| formula | symmetry | system | measured | theory | atomic volume [Å³/atom] |
|---|---|---|---|---|---|
| Ca-Pt-Zn compound CaPtZn2 | No. 123 | - | - | optPBE-vdW | 19 |
| Ge2BiSbTe5 | R3m | - | - | rVV10 | 33 |
| VCo | Pm-3m | - | - | optB86b-vdW | 12 |
| Co-Pt compound CoPt5 | No. 189 | - | - | HSE03 | 15 |
| Cs2Sr2AsBi | No. 99 | - | - | MACE-MPA-0 (machine-learned potential) | 45 |
| TiHf2S3Se3 | No. 156 | - | - | optPBE-vdW | 24 |
| MgPb3Se2Te2 | No. 160 | - | - | hybrid DFT (HSE06) | 30 |
| MgTe | Fm-3m | at 0.5 GPa | MgTe (P63mc) at ambient pressure: volume 32.42 Å³/atom (diffraction) | SCAN | 26 |